Q: What does HSEsol give for In3Al2GaP5Bi (space group Cm)?
A: The volume is 24 Å³/atom.

Task: estimate the CHGNet 0.3.0 (machine-learned potential) result for hexagonal Ti3Sn.
Answer: volume 18 Å³/atom

Task: estimate the DFT-LDA result for K2TeBr4 (space group I4/mmm).
Answer: volume 32 Å³/atom

Task: estimate the PET-OMAD-S+D3(BJ) (machine-learned potential) result for In3Al3Sb2As4 (space group P3m1) (external pressure of 2 GPa).
Answer: volume 26 Å³/atom

As measured, NaKSe (Pnma) has a volume of 28.00 Å³/atom (diffraction).
Q: What does rMS-RPBEl give for NaKSe (space group P4/nmm)?
A: The volume is 34 Å³/atom.

Q: What does PET-OMat-S (machine-learned potential) give for NbMnRuIr (space group F-43m)?
A: The volume is 15 Å³/atom.

In experiments on AgInSe2 (I-42d), the volume is 27.00 Å³/atom (diffraction).
Q: What does r²SCAN+D4 give for AgInSe2 (space group R-3m)?
A: The volume is 22 Å³/atom.

When FeAsO4 (P21/c) is measured, the volume is 12.36 Å³/atom (diffraction).
Task: estimate the HSE06 hybrid DFT result for FeAsO4 (space group I41md) (remark: doubtful: the run may have ended in a false, metastable or unconverged electronic or spin state).
Answer: volume 9 Å³/atom